First-principles data

| compound | symmetry | system | functional | mean atomic volume [Å^3/atom] | experiment |
|---|---|---|---|---|---|
| BeGaBS4 | P222 | - | HSEsol | 16.2 | - |
| MgClF | P4/nmm | - | rev-vdW-DF2 | 15.3 | - |
| HgCrO4 | Cmcm | - | DFT-r2SCAN | 15.0 | - |
| Na2ZnSnS4 | I-42m | - | DFT-r2SCAN | 24.8 | - |
| Li2Ti2O5 | Imma | spin polarisation off | DFT-r2SCAN | 11.3 | - |
| Fe2Co | P-3m1 | - | DFT-r2SCAN | 11.4 | - |
| ZrOS | P63mc | - | DFT-PBE | 19.4 | ZrOS (P213): volume = 15.40 Å³/atom (diffraction) |
| Be2H2(NH2)Br | C2 | - | r²SCAN+rVV10 | 10.2 | - |
| PtSi2 | Pa-3 | - | DFT-PBE | 17.2 | - |
| MnB2O4 | I-4 | - | DFT-HSE06 | 8.7 | - |
| Gd2SiO | R-3m | - | DFT-r2SCAN | 19.5 | - |
| V2FeOs | Fm-3m | - | DFT-r2SCAN | 13.0 | - |